DFT results

Within SCAN+rVV10, trigonal intermetallic HfTa$_6$Nb$_2$ (P$\bar{3}$m1) is found to have a volume of 17.9 Å³/atom.
Within DFT (PBEsol), rhombohedral intermetallic VCo$_5$Al$_2$ (R$\bar{3}$m) (remark: doubtful) is found to have a volume of 11.2 Å³/atom.
Within SevenNet-l3i5 (machine-learned potential), monoclinic magnesium zirconium oxide (Mg$_2$Zr$_3$O$_8$) (C2/m) is found to have a volume of 13.4 Å³/atom.
As measured, ScVO4 (I41/amd) has a volume of 11.72 Å³/atom (diffraction). scheelite-type scandium orthovanadate (I4$_1$/a) was studied in r2SCAN meta-GGA, where its volume equals 10.5 Å³/atom.
Within r2SCAN meta-GGA, monoclinic HfZrSi$_4$C$_6$ (Cm) ((001) in-plane biaxial strain of -1%) is found to have a volume of 12.0 Å³/atom.
Within PET-MAD-S 1.6 (machine-learned potential), monoclinic Sc$_6$Co$_3$AsP$_2$ (C2) (P = 7.5 GPa) is found to have a volume of 15.7 Å³/atom.
Within r2SCAN+D3(BJ), Zr3Pt4P4 (I-42m) is found to have a volume of 19.1 Å³/atom.
Within DFT-LDA, SrZn2Sn2 (P21/m) is found to have a volume of 22.6 Å³/atom.
Experiment gives unstrained GeO2 (P42/mnm) a volume of 9.21 Å³/atom (diffraction). argutite (germanium(IV) oxide) (uniaxial strain ∥ [100]: -0.5%) was studied in rigid-ion Morse (force field), where its volume equals 9.4 Å³/atom.
Experimentally, unstrained NiTiO3 (R-3) has a volume of 10.11 Å³/atom (diffraction). Within r2SCAN meta-GGA, ilmenite nickel titanium trioxide (uniaxial strain ∥ [0001]: +1%) is found to have a volume of 10.1 Å³/atom.
Within r2SCAN meta-GGA, orthorhombic intermetallic BaCuZn$_2$ (Cmcm) is found to have a volume of 22.7 Å³/atom.
Within BEEF-vdW, tetragonal strontium gold antimonide (Sr$_4$Au$_3$Sb) (I4/mmm) is found to have a volume of 30.7 Å³/atom.
Within DFT (PBEsol), orthorhombic yttrium scandium indium nitride (YScInN$_3$) (Imm2) (uniaxial strain ∥ [001]: +1.5%) is found to have a volume of 12.8 Å³/atom.
tetragonal ScMnAsO (P4/nmm) (two-up, two-down spin sequence) was studied in DFT (PBEsol), where its volume equals 13.9 Å³/atom.
Within r2SCAN meta-GGA, rhombohedral intermetallic Pd$_4$Ni (R$\bar{3}$m) (spin-unpolarized) is found to have a volume of 14.2 Å³/atom.
In experiments on C10H2I2O2S2 (P21/c), the volume is 16.37 Å³/atom (93 K, diffraction). C10H2I2O2S2 (P21/c) was studied in rVV10, where its volume equals 15.9 Å³/atom.
Within MACE-MPA-0 (machine-learned potential), orthorhombic intermetallic Mg$_2$YIn$_3$ (Cmmm) is found to have a volume of 24.1 Å³/atom.
monoclinic ZrHf$_2$SeS$_5$ (Cm) was studied in r2SCAN+rVV10, where its volume equals 23.0 Å³/atom.
Within r2SCAN+D3(BJ), Pt5S3Se6Te (P3m1) (+1.5% biaxial strain in the (0001) plane) is found to have a volume of 20.4 Å³/atom.
tetragonal BiAsS$_4$ (I$\bar{4}$) was studied in SCAN+rVV10 (remark: doubtful: it relaxed to a cell whose proportions differ from the given one's by over 8%), where its volume equals 26.3 Å³/atom.
Ta5Ru (Cmmm) was studied in r2SCAN meta-GGA, where its volume equals 17.2 Å³/atom.
monoclinic niobium cobalt antimonide (Nb$_2$CoSb) (P2$_1$/m) was studied in optPBE-vdW, where its volume equals 17.9 Å³/atom.
orthorhombic intermetallic VWNi$_8$ (Pmmm) was studied in SevenNet-l3i5 (machine-learned potential), where its volume equals 11.4 Å³/atom.
When unstrained SrO2 (I4/mmm) is measured, the volume is 13.76 Å³/atom (diffraction). tetragonal strontium dioxide (I4/mmm) (uniaxial strain ∥ [100]: +2%) was studied in HSE06 hybrid DFT, where its volume equals 14.1 Å³/atom.
Nb2Ti3V4 (P-3m1) (+2% biaxial strain in the (0001) plane) was studied in DFT (PBEsol), where its volume equals 15.4 Å³/atom.
monoclinic Ba$_3$In$_2$As$_2$P$_2$ (Cm) ((001) in-plane biaxial strain of -0.75%) was studied in HSE06 hybrid DFT, where its volume equals 30.6 Å³/atom.
Within BEEF-vdW, rhombohedral Sb$_4$S$_3$ (R$\bar{3}$m) ((0001) in-plane biaxial strain of +2%) is found to have a volume of 28.2 Å³/atom.
tetragonal strontium calcium ruthenium oxide (Sr$_2$CaRuO$_6$) (I4/m) ((001) in-plane biaxial strain of -1.6%) was studied in MACE-MPA-0 (machine-learned potential), where its volume equals 13.8 Å³/atom.
Within DFT (PBEsol), stannite Cu$_2$HgSnS$_4$ is found to have a volume of 20.9 Å³/atom.
Within SevenNet-0 (machine-learned potential), TiTaNiGe5 (P4/mmm) is found to have a volume of 15.9 Å³/atom.
Within mBEEF, cubic tantalum germanide (TaGe) (F$\bar{4}$3m) is found to have a volume of 23.8 Å³/atom.
Within DFT (PBEsol), tetragonal AgAlGeSe$_4$ (I$\bar{4}$) is found to have a volume of 24.4 Å³/atom.